GGA-PBEsol run on spinel Li₂MoO₄ finished: effective mass of electrons = 2.27 m_e
r2SCANh run on monoclinic BaCF (C2/m), +3% shear strain between [100] and [010] finished: calculated E_g (direct) = 4.497 eV
SCAN+rVV10 run on hexagonal GeSSe (P6₃mc) finished: formation enthalpy = -0.20 eV per atom
GGA-PBEsol run on orthorhombic hafnium ruthenium germanide (HfRuGe) (Pnma) finished: atomic volume = 16.1 Å³/atom
r²SCAN run on rhombohedral Ga₃AlNSb₃ (R3m) finished: crystallographic density D_x = 5.217 g/cm^3, average nearest-neighbor distance = 2.381 Å, cell parameter a = 4.116 Å, unit cell dimension c = 40.06 Å, ⟨d⟩ from the N site to its 4 NNs = 2.275 Å
PET-OMat-S (machine-learned potential) run on CaAgGa3 (I4mm) finished: minimum optical phonon frequency ω_min at the Γ point (imaginary modes negative) = 70.58 cm-1
r2SCAN-L run on tetragonal ordered MgS₀.₂₅Se₀.₅Te₀.₂₅ (I4̄2m) finished: atomic volume = 26.5 Å³/atom
PBE0-1/3 run on guanajuatite (Bi₂Se₃), +0.75% shear strain between [010] and [001] finished: calculated E_g (direct) = 2.636 eV [experiment: unstrained Bi2Se3 (tetradymite, R-3m): band gap = 0.27 eV (298 K)]
LDA run on Sc4Li3Zn (P4/mmm), on the lattice of Sc4Pd3Zn finished: calculated VBM–CBM gap = 0.00 eV
r2SCAN+D3(BJ) run on trigonal hafnium vanadium lead sulfide (HfVPb₃S₁₀) (P3m1) finished: formation enthalpy = -0.62 eV per atom
PET-OMat-S (machine-learned potential) run on TiCrAlC (P-3m1) finished: VRH shear modulus G = 108.9 GPa, polycrystalline Young's modulus (Hill) = 260.1 GPa, elastic modulus C11 = 279.5 GPa, elastic modulus C12 = 62.07 GPa, elastic modulus C13 = 81.20 GPa, elastic modulus C33 = 270.2 GPa
LDA+SOC run on cubic BaCuZn₃ intermetallic (Pm3̄m) finished: formation enthalpy = -0.06 eV per atom
GGA-PBEsol run on rhombohedral Ag₃NbS₃Te (R3m) finished: harmonic average of the effective mass of holes over crystal directions = 0.605 m_e
PET-OMat-S (machine-learned potential) run on tetragonal HfFe₂Al intermetallic (P4/mmm), P4/mmm order with 67% unlike pairs finished: relative energy vs. Fm3̄m ordering = 17.16 meV per atom
r²SCAN run on Mg2Hg2ZnTe5 (I-4m2), -1% biaxial strain in the (001) plane finished: harmonic average of the effective mass of holes over crystal directions = 0.245 m_e, energy relative to the unstrained structure = 0.852 meV per atom, average of the two in-plane principal stresses (tension taken as positive) = -0.433 GPa
AM05 run on hexagonal manganese rhodium arsenide (MnRhAs) (P6̄2m), spins 120° order finished: DOS within ~0.2 eV of E_F = 0.923 states/eV per atom, largest single-site spin moment (m_max) = 3.250 Bohr magnetons, ΔE vs. the calculation with initially parallel spins = 200.3 meV per Mn atom [experiment: MnRhAs (P-62m): ordered moment = 3.55 μB (for Mn, roughly, at 6 K, by neutron diffraction)]
r²SCAN run on tetragonal Mg₆CdAl intermetallic (P4/mmm) finished: DOS within ~0.2 eV of E_F = 0.361 states/eV per atom
HISS run on cubic MgNbFe₂ intermetallic (Fm3̄m) (remark: doubtful: the cell is unstable against strain in DFT) finished: elastic modulus C11 = 98.53 GPa, elastic modulus C12 = 161.7 GPa, elastic modulus C44 = -49.71 GPa
MACE-MPA-0 (machine-learned potential) run on monoclinic CdTiSi₂O₇ (C2) (remark: without LO-TO splitting) finished: highest-frequency Γ mode without LO–TO splitting = 977 cm-1
GGA-PBEsol run on Nb2Mo2CN2 (Imm2) finished: formation enthalpy = -0.64 eV per atom
PET-OMat-S (machine-learned potential) run on tetragonal Pb₉SnBi₂ intermetallic (P4/mmm) finished: formation enthalpy = 0.01 eV per atom
PET-OMat-S (machine-learned potential) run on orthorhombic ordered BaSe₀.₄S₀.₄Te₀.₂ (Immm) finished: atomic volume = 37.3 Å³/atom
r²SCAN run on orthorhombic S (Cmcm), at 4.5 GPa finished: effective mass of electrons = 0.51 m_e
LDA run on orthorhombic Li₂HgSnS₂Te₂ (Ama2) (remark: doubtful: it includes the strain energy of another functional's geometry) finished: formation enthalpy = -0.53 eV per atom